Computed values

fluorite-type AuGa₂ by GGA-PBEsol => average volume per atom 18.8 Å³/atom; vs experiment: volume = 18.57 Å³/atom (diffraction)
N4 Sc1 Zr3 (Pm3̄m) by GGA-PBE => average volume per atom 11.9 Å³/atom
Bi3 Mg6 Sb1 (Cm) by PET-OMAD-S (machine-learned potential) => average volume per atom 27.1 Å³/atom
γ-vanadium dihydride (Fm3̄m) by r²SCAN => average volume per atom 6.1 Å³/atom; vs experiment: volume = 6.49 Å³/atom (diffraction)
alpha-calcium by r²SCAN => average volume per atom 43.1 Å³/atom; vs experiment: volume = 43.93 Å³/atom (298 K, diffraction)
β-lithium aluminide, +2% (001) biaxial strain by GGA-PBE => average volume per atom 16.3 Å³/atom
B2 P1 Sb1 (R3m), uniaxial [0001] strain of +3% by PBE+D3 => average volume per atom 15.1 Å³/atom
B1 strontium sulfide by GGA-PBEsol => average volume per atom 26.6 Å³/atom; vs experiment: volume = 27.27 Å³/atom (diffraction)
boron nitride (F4̄3m), +1% (110) biaxial strain by GGA-PBEsol => average volume per atom 6.0 Å³/atom; vs experiment: unstrained BN (F-43m): volume = 5.91 Å³/atom (diffraction)
magnesium germanium nitride (P3m1), -3% (0001) biaxial strain by PBE+D3 => average volume per atom 11.6 Å³/atom
rock-salt lead selenide (Fm3̄m), uniaxial [001] strain of +4.5% by GFN1-xTB (tight binding) => average volume per atom 27.1 Å³/atom; vs experiment: unstrained PbSe (Fm-3m): volume = 28.71 Å³/atom (diffraction)
A15 niobium-tin by LAK => average volume per atom 19.7 Å³/atom; vs experiment: volume = 18.33 Å³/atom (diffraction)
Ge1 Si3 (P4̄m2), +3.6% (110) biaxial strain by Tersoff (force field) => average volume per atom 21.4 Å³/atom
Cu1 Ti1 (Pmma) by GGA-PBEsol => average volume per atom 13.7 Å³/atom; vs experiment: Cu1 Ti1 (P4/mmm): volume = 14.08 Å³/atom (diffraction)
ε-hafnium dihydride (I4/mmm), +1.6% (001) biaxial strain by PET-MAD-S 1.6 (machine-learned potential) (remark: doubtful: it relaxed to a cell whose proportions differ from the given one's by over 8%) => average volume per atom 8.8 Å³/atom; vs experiment: unstrained HfH2 (I4/mmm): volume = 8.77 Å³/atom (diffraction)
C1 Ta1 W1 (P3m1) by r²SCAN => average volume per atom 13.1 Å³/atom
Ge1 Mg8 Sn3 (Pm3̄m) by GGA-PBEsol => average volume per atom 24.5 Å³/atom
fluorite-type AuIn₂, +3% (111) biaxial strain by PET-MAD-S 1.6 (machine-learned potential) => average volume per atom 24.3 Å³/atom; vs experiment: unstrained AuIn2 (Fm-3m): volume = 22.91 Å³/atom (diffraction)
A15 Ta₃Au by PET-MAD-S 1.6 (machine-learned potential) => average volume per atom 17.7 Å³/atom; vs experiment: volume = 17.78 Å³/atom (diffraction)
sodium telluride (Fm3̄m) by PBE+D3(BJ) => average volume per atom 30.9 Å³/atom; vs experiment: volume = 32.42 Å³/atom (diffraction)
Al1 N2 Sc1 (P4̄m2), -0.75% (100) biaxial strain by PET-OMat-S (machine-learned potential) => average volume per atom 12.5 Å³/atom
rock-salt strontium telluride, +1.2% (110) biaxial strain by LDA => average volume per atom 35.6 Å³/atom
Al2 Ga1 N4 Sc1 (P4̄2m) by GGA-PBE => average volume per atom 11.9 Å³/atom
Al2 Ga1 N3 (I4/mmm) by MACE-MPA-0 (machine-learned potential) => average volume per atom 8.8 Å³/atom